DFT results

We ran PW91 on HfTiO₄ [Cmmm] and found that its computed smallest direct gap is 2.279 eV. When NbSi3C2Ge2 [Cmm2] is calculated with GFN1-xTB (tight binding) (remark: doubtful: it relaxed to a cell whose proportions differ from the given one's by over 8%), the electronic density of states near the Fermi level (within about 0.2 eV) is 1.258 states/eV per atom. In the lab, BaTiO3 (Pm-3m) shows a volume of 12.87 Å³/atom (diffraction). We ran PBEsol on cubic BaTiO₃ and found that its cell volume per atom is 12.5 Å3/atom. We ran PBEsol on SnTe₂ [Fd3̄m] and found that its a-axis length is 11.34 Å, its theoretical density is 6.807 g/cm³ and its average distance from each atom to its closest neighbor is 2.979 Å. When ZnPb3 [P63/mmc] is calculated with LDA, the electronic density of states near the Fermi level (within about 0.2 eV) is 0.470 states/eV per atom. When Hf2WTiO8 [Pm] is calculated with PW91, the computed band gap is 0.00 eV. Experimentally, unstrained SnSe (orthorhombic (GeS-type, Pnma)) has a band gap of 0.99 eV (single crystal, 20 K, x-polarised optical absorption). We ran LDA on beta-SnSe (uniaxial strain ε = -1% along [100]) (remark: doubtful: the gap is so narrow that the bands may be crossed or inverted) and found that its computed band gap is 0.13 eV. When NaO [P-62m] (-1.6% biaxial strain in the (11-20) plane) is calculated with LDA, the computed band gap is 1.87 eV. We ran MS2 on GaAl₂P₃ [Cm] and found that its computed smallest direct gap is 2.239 eV. When TiSn₂GeO₈ [Cmm2] is calculated with r²SCAN, the cell volume per atom is 11.0 Å3/atom. When SnTiS₄ [P3m1] is calculated with PBE+D3(BJ) (remark: doubtful), the directional harmonic mean hole mass ⟨1/m_h*⟩⁻¹ is 0.748 m_0. When GeSb₂SeTe₃ [R3m] (+1.6% biaxial strain parallel to (0001)) is calculated with rev-vdW-DF2, the a-axis length is 4.298 Å, the lattice parameter c is 38.40 Å, the theoretical density is 6.309 g/cm³, the average distance from each atom to its closest neighbor is 2.966 Å, the smallest first-neighbour distance of selenium is 2.877 Å and the longest Se–neighbour distance in the first coordination sphere is 2.877 Å. Measurements on GaP (F-43m) find a bulk modulus of 88.7 GPa (zincblende). When zinc-blende GaP [F-43m] is calculated with r2SCAN+D4, the bulk modulus B_0 is 93 GPa. When MnFeCo [I4mm] is calculated with MEAM (force field), the G_Hill is 56.50 GPa, the VRH Young's modulus is 153.1 GPa and the ω_max(Γ) of the simulation cell is 254.2 cm⁻¹. We ran PBE on KYHg₂Cl₈ [Cm] and found that its electron band mass is 0.85 m_0. When RbFe₁₁O₁₇ [R3m] is calculated with PBE+U, the a-axis length is 6.002 Å and the lattice parameter c is 36.56 Å. When a 2D slab of ZrSSe (biaxially strained in plane by +2%) is calculated with LDA (remark: without LO-TO splitting), the highest phonon wavenumber at q = 0 (without LO–TO splitting) is 312 cm⁻¹. We ran PBEsol+D3(BJ) on monoclinic Cu₂GeS₃ (remark: doubtful: the gap is so narrow that the bands may be inverted) and found that its electron band mass is 0.08 m_0. When Hg3S2Se [P3m1] (on the lattice of Cd3S2Se) is calculated with PBE, the average distance from each atom to its closest neighbor is 2.585 Å and the mean bond length between the Hg site and its 4 nearest neighbours is 2.608 Å. We ran PBE on YInGa₄N₆ [Cm] (+2.4% biaxial strain parallel to (010)) and found that its computed band gap is 1.21 eV. When Ni₂NCl [P3m1] is calculated with PET-OMat-S (machine-learned potential), the formation energy from the elements is 0.04 eV per atom. When In₇P₂As₅ [R3m] is calculated with PBEsol, the cell volume per atom is 27.4 Å3/atom. We ran r²SCAN on SrHfI₂ [P3̄m1] (remark: doubtful: it includes the strain energy of another functional's geometry) and found that its formation energy from the elements is -0.50 eV per atom. When BaS (Fm-3m) is measured, the smallest direct gap is 3.94 eV (NaCl type, single crystal, 2 K, direct gap at X point). We ran PBE on rock-salt BaS [Fm3̄m] and found that its computed smallest direct gap is 2.322 eV. When TlGaPAs [P3m1] (uniaxial [0001] strain of +2%, laterally clamped) is calculated with PBEsol, the computed band gap is 0.00 eV. We ran WC on TiSn [P6₃mc] and found that its net magnetization is 0.45 Bohr magnetons per atom. When Zn₃PSb [Pmm2] (-1.2% biaxial strain parallel to (001)) is calculated with PBEsol, the longest Sb–neighbour distance in the first coordination sphere is 2.719 Å and the (001) out-of-plane strain is 1.209 %. We ran PET-OMat-S (machine-learned potential) on TiVMnCu [P4mm] and found that its formation energy from the elements is -0.12 eV per atom. In experiments on unstrained CdSe (P63mc), the volume is 28.05 Å³/atom (diffraction). We ran r²SCAN on wurtzite CdSe [P63mc] (-1.2% biaxial strain in the (0001) plane) and found that its cell volume per atom is 28.6 Å3/atom. When FeCo (Pm-3m) is measured, the saturation moment per atom is 2.35 μB (CsCl type (B2), atomically ordered). We ran PBEsol on alpha′-FeCo and found that its net magnetization is 2.27 Bohr magnetons per atom. We ran MACE-MPA-0 (machine-learned potential) on ScLuAl2O6 [I-42m] (remark: without LO-TO splitting) and found that its highest phonon wavenumber at q = 0 (without LO–TO splitting) is 835 cm⁻¹. Experimentally, unstrained Ti2N (I41/amd) has a volume of 12.58 Å³/atom (diffraction). We ran PET-MAD-S 1.6 (machine-learned potential) on δ′-Ti₂N [I4₁/amd] (-2% biaxial strain parallel to (100)) and found that its cell volume per atom is 12.2 Å3/atom.